Calculated properties

Formula  Space group  Case  Method  Remark  Result  lab value
V_O+2H complex in a-InGaZnO (In:Ga:Zn = 3:1:2)  -  -  DD-PBE0  a learned potential made the glass; not checked against measurements; in r2SCAN it would probably ionise first at some sites; a larger cell would probably lower r2SCAN's barrier at most sites  standard deviation over sites of the lowest single-hop barrier (charge 0, from two H on metals to H2) 0.18 eV  -
hydroxylated (0001) surface of α-Al2O3 at a bridging OH coverage of 15.3 nm⁻²  -  band of the O-H stretch of hydrogen-bonded OH bonded to two Al (the lower in wavenumber of 2 such; one mode per cell) at the reacting site after the step O-H* + Hf(OMe)4 → O-Hf(OMe)3* + MeOH, 1.4 nm² cell  rev-vdW-DF2  not checked against measurements; the product may have lower forms  infrared intensity (per cell, field normal to the surface) 270 km/mol  -
oxygen atom at a regular site near the amorphous Al2O3/amorphous InGa3Zn2O8 interface  -  0.8 Å into the amorphous InGa3Zn2O8 from interface 2, total charge +1, reaction: O-H → H on another O, sought towards the channel's middle  r2SCAN + transition-state theory with a kT/h prefactor  one path at one site in one model; an end point may not be fully relaxed; a higher saddle may be missing; the path dips below its start; the reactants have a lower arrangement; not checked against measurements  log10 of the zero-point-corrected forward rate per second (at 125 °C) 10.3; log10 of the zero-point-corrected forward rate per second (at 400 °C) 11.6  -
amorphous In-Zn oxide (In:Zn = 1:3)  -  O atom (neighbours Zn at 2.08 Å (which has 5 O), Zn at 2.09 Å (5 O), In at 2.10 Å (5 O), In at 2.12 Å (5 O)), defect-free, quenched sample 2  HSE06 ΔSCF on r2SCAN geometries  not checked against measurements; a learned potential made the glass  core-level O 1s binding-energy shift (relative to its element's mean in the defect-free film) -0.37 eV  -
amorphous In-Ga-Zn oxide (In:Ga:Zn = 1:3:6)  -  Ga atom (bonded to 4 O; 3.88 Å from the defect) at an O vacancy holding one H (charge +1; as H on metal; the missing O was bonded to 1 In and 2 Zn; nearest metals Zn at 1.9 Å, In at 2.1 Å, Zn at 2.4 Å, Zn at 3.0 Å and Zn at 3.0 Å)  r2SCAN  not checked against measurements; a learned potential made the glass; without the cell's charged background, about 0.2 eV higher per unit of positive charge; with the core hole its sign may differ  initial-state Ga 1s binding-energy shift (relative to its element's mean in the defect-free film) 0.21 eV; initial-state Ga 1s binding-energy shift (relative to the same atom without the defect) 0.06 eV  -
single gas-phase pair of neutral O and Ir atoms  -  lowest electronic state found, relative to the separate atoms  scalar-relativistic Hartree-Fock  not checked against measurements  interaction energy (0.5 Å apart) 916.6 eV; interaction energy (0.6 Å apart) 496.9 eV; interaction energy (0.7 Å apart) 273.0 eV  -
AlMe3 adsorbed on β-Si3N4(0001) with 6.0 OH and 6.0 NH per nm²  -  coverage 0.67 per nm², intact  RPA@PBEsol//r2SCAN+rVV10  not checked against measurements; counts from the monomer, though the vapour can be largely dimers; the surface is metastable, as it has a lower form  adsorption energy (negative if bound) -0.95 eV  -
elemental silicon  Fd-3m  Ni interstitial at the interstitial-type Frank partial dislocation, Burgers vector 1/3⟨111⟩, line along ⟨110⟩, fault plane (111), core structure: 5/7 ring, with every atom fourfold, one defect per 15.4 Å of line  HSE06 on r2SCAN geometries  not checked against measurements  most stable charge state (at the core, Fermi level at mid-gap) 0.00 e; most stable charge state (in the bulk, Fermi level at mid-gap) 0.00 e  -
O-site Cl dopant in amorphous InGaZnO (In/Ga/Zn = 2/3/1)  -  at an O site originally bonded to Ga at 1.84 Å, Ga at 1.85 Å, In at 2.16 Å, Fermi level at the conduction band minimum, against ½Cl2 and ½O2  HSE06  a learned potential made the glass; not checked against measurements; one site in one model  formation energy (charge +1) 2.31 eV  -
gas-phase reaction AlH2(tBu) → AlH + isobutane  -  -  r2SCAN-D4//PBE0-D3(BJ)  not checked against measurements  reaction enthalpy at 298 K 107.0 kJ/mol  -
the reaction Rh(CH3C(O)CHC(CH2)O)(CO)2* → Rh(CO)2* + CH3C(O)CHC(CH2)O* on Rh(111)  -  -  optB88-vdW//rev-vdW-DF2  the same calculation in rev-vdW-DF2 missed its lab check; DFT didn't follow the whole path  activation barrier from the adsorbed reactant 1.01 eV  -
unsaturated bond on a Ga atom bonded to three N atoms, close to the interface of SiO2 on the polar faces of GaN  -  0.7 Å into the GaN from interface 1, the Ga face, (0001), of GaN against SiO2, total charge 0, reaction: among the atoms of Ga• + HCl, a step that breaks O-H and forms Ga-Cl  r2SCAN  one path at one site in one model; the products have a lower arrangement; not checked against measurements  reaction energy (final less initial state) 0.89 eV  -
gas-phase reaction [Ge(NMe2)2]2 → 2 Ge(NMe2)2  -  -  r2SCAN-D4//PBE0-D3(BJ)  not checked against measurements  dissociation enthalpy at 298 K 76.8 kJ/mol  -
amorphous InGaZnO4 bearing 6.9 OH groups per square nanometer  -  surface Ga atom (bonded to 5 O; 4.3 Å below the adsorbate-free surface's top heavy atom) beside intact adsorbed SiF4, coverage 0.86 per nm²  PBEsol ΔSCF on r2SCAN+rVV10 geometries  its lab check passed, but had no case like this; one small patch, and a learned potential made the glass; the surface is metastable, as it has a lower form; its calibration, in a metal, may not carry over; a bond of the surface opens  core-level Ga 2p3/2 binding energy (from the vacuum level of the adsorbate-free surface, calibrated to one measured line) 1121.72 eV  -
WAl12  Im-3  r2SCAN structure  HSE06 + Boltzmann transport with a constant mean free path  the same calculation in r2SCAN missed its lab check  apparent carrier density from the size of the mean Hall coefficient at 295 K 0.908 ×10²² cm⁻³; Hall mobility at 295 K per nm of mean free path 2.88 cm²/(V s)  -
oxygen-vacancy–fluorine complex near the interface of an amorphous SiO2 film on amorphous InGaZnO4  -  6.4 Å into the amorphous InGaZnO4 from interface 1  r2SCAN  one site in one model; not checked against measurements  binding energy (positive if bound) relative to a free F atom (charge +1 before and after) 6.11 eV  -
clean Si(001)-(2×1) apart from the reaction site  -  reaction Cl* + H* → HCl(g) (recombinative desorption) at the two atoms of one dimer (Si-Cl and Ge-H), 2.36 nm² cell  RPBE//r2SCAN+rVV10  r2SCAN+rVV10 missed its lab check on barriers; a lower path may exist; no saddle was found  activation barrier 1.82 eV  -
amorphous-phase TiO2  -  reaction Ti-O + H2 → Ti-H + H-O of one molecule with one Ti-O bond, at one 1.82 Å bond picked for a low product, with the attacked Ti bonded to 5 O, and the leaving O to 2 Ti at an angle of 146° to the bond, before the molecule comes  r2SCAN+rVV10  a learned potential made the glass  Bader charge of the attacked Ti 2.27 e; Bader charge of the leaving O -1.11 e  -
a shorted capacitor of polar (Pca21) Hf0.5Zr0.5O2 (001) between W(110) electrodes  -  8 cation planes thick, ordered alloy, bcc W strained to fit the film, abrupt single-domain model, polarization counted from cubic fluorite, with 1/2 F added for each outermost cation at its top interface, polarized toward the top interface  r2SCAN+rVV10  not checked against measurements; includes any change in the interface's reconstruction  energy change from the stoichiometric interface (relative to F2 at 0 K, uncorrected) -4.39 eV per F added  -
D024 HfPd3  P6_3/mmc  r2SCAN structure  r2SCAN + Boltzmann transport with a constant mean free path  this method missed its lab check; the bands' parts of the mean Hall coefficient nearly cancel, so unequal scattering could change even its sign  apparent carrier density from the size of the mean Hall coefficient at 295 K 1.72 ×10²² cm⁻³; Hall mobility at 295 K per nm of mean free path 0.981 cm²/(V s)  -
molecular O2 interstitial defect in amorphous GaZnO (Ga/Zn = 1/2)  -  at a site beside a void where it rests at charge 0 as a triplet O2 molecule, with O bonded to no metal, and O bonded to no metal  HSE06 (relaxed in HSE06)  a learned potential made the glass; not checked against measurements, and a related check on crystals missed; one site in one model; includes a lasting rearrangement of the glass  transition level below conduction band (0/-2) 0.61 eV; transition level below conduction band (0/-1) 0.74 eV; transition level below conduction band (-1/-2) 0.48 eV  -
PdAsSe  P2_13  r2SCAN structure  r2SCAN + spin-orbit coupling  -  ballistic conductance per area (across the (001) plane) 0.418 ×10¹⁵ S/m²; ballistic conductance per area (across the (110) plane) 0.418 ×10¹⁵ S/m²; ballistic conductance per area (across the (111) plane) 0.432 ×10¹⁵ S/m²  -
substitutional lanthanum at the Hf site in the 180° polarization domain wall lying on (010) in Pca2_1 Hf0.5Zr0.5O2  -  with the tetragonal pattern reversed and the polar layers in register, which is locally Pbca, cations ordered in planes that alternate along c, at +1% biaxial strain across the polar axis, charge -1, defect at (0, 0, 0) of the non-polar parent's cell, one defect per 53 Å² of wall, wall moving with oxygen crossing the cation plane  r2SCAN on r2SCAN+rVV10 geometries  not checked against measurements  barrier for the same area of wall without the defect 0.820 eV  -
pristine Cu(111)  -  reaction RuO4 → RuO3* + O* at a full inhibitor layer of 1-hexyne (bound by BuCCH → C6H9* + ½ H2; 6.1 per nm²), less one molecule per cell,, 1.48 nm² cell, gas at 10 Pa  transition-state theory on r2SCAN+rVV10  not checked against measurements; from a constrained structure, not a true saddle; with estimated vibrations  Arrhenius activation energy of the reaction from the adsorbed state (250 °C) 0.37 eV; log10 of the prefactor of the reaction from the adsorbed state in s⁻¹ (250 °C) 13.2; log10 of the rate constant of the reaction from the adsorbed state in s⁻¹ (250 °C) 9.6; log10 of the reverse rate constant in s⁻¹ (250 °C) 12.4; log10 of the forward rate per site in s⁻¹, ignoring the reverse reaction (250 °C) 4.3  -
HfSiO4  I41/amd  Si on Hf's site, charge 0, atom: O with 2 Si at 1.65 to 1.77 Å and 1 Hf at 2.16 Å, 1.8 Å from the defect  HSE06 ΔSCF on r2SCAN geometries  such values missed their lab check  core-level O 1s binding-energy shift (relative to the perfect crystal) 1.25 eV  -
amorphous SiO2 of low density  -  one Ar atom, at one cell's bottleneck, in a ring of 10 Si and 10 O atoms, centred 2.87 Å from the nearest atom of the undisturbed glass, closest contact Ar to O 2.97 Å  transition-state theory on r2SCAN+rVV10  not checked against measurements; the glass is a bond-switching model; the top is approximate, as no saddle converged; uncertain by an order of magnitude or more; a real film may be far more permeable  log10 of the permeability in mol/(m s Pa) (that cell's, dilute gas, 25 °C) -12.8; log10 of the permeability in mol/(m s Pa) (that cell's, dilute gas, 200 °C) -13.1; log10 of the permeability in mol/(m s Pa) (that cell's, dilute gas, 400 °C) -13.2; log10 of the permeability in mol/(m s Pa) (that cell's, dilute gas, 900 °C) -13.3  -
m-phase ZrO2 (P21/c), uncompensated V_O site fraction 3.12%  -  clamped to the polar phase's (111) plane at +2% biaxial strain, in its own lowest orientation, Zr32O62 cell  HSE06 on r2SCAN+rVV10 geometries  not checked against measurements  theoretical band gap (counting any defect levels) 1.65 eV  -
Ru(0001)-(2×2)-O (0.25 ML, hcp sites)  -  reaction H2 → H* + H* (with one H going to the surface's O), 1.01 nm² cell  RPBE//r2SCAN+rVV10  not checked against measurements  reaction energy (from the separated reactants to the adsorbed products, with the surface annealed) -0.08 eV  -
EuGe2-type barium silicide  -  -  r2SCAN  -  lattice constant a 4.058 Å; lattice constant c 5.370 Å  a = 4.065, c = 5.347 Å (polycrystal, powder XRD)
gas-phase ligand exchange Ta((CH3)3CN)(N(CH3)2)3 + Si2H6 → TaH((CH3)3CN)(N(CH3)2)2 + CH3N(CH3)SiH2SiH3  -  -  r2SCAN-D4//ωB97X-D3(BJ)  not checked against measurements; the saddle lies below the separated products  activation enthalpy at 298 K (from separated reactants, singlet path) 30.5 kJ/mol  -
BPSG with an atomic ratio B:P:Si = 3:2:14 (modeled as Si28B6P4O75)  -  reaction P-O + H2O → P-OH + H-O of one molecule with one P-O bond, at one 1.56 Å bond picked as typical, with the attacked P bonded to 4 O, and the leaving O to 1 P and 1 Si at an angle of 147° to the bond  PBE0-D3(BJ) on r2SCAN+rVV10 geometries  the same calculation in r2SCAN+rVV10 missed its lab check on reaction energies; the glass is a bond-switching model  reaction energy (from the free gas and the empty glass, negative if favourable) -0.46 eV  -
RbCu4Se3  P4/mmm  r2SCAN structure  LAK  -  mean Fermi velocity 3.25 ×10⁵ m/s  -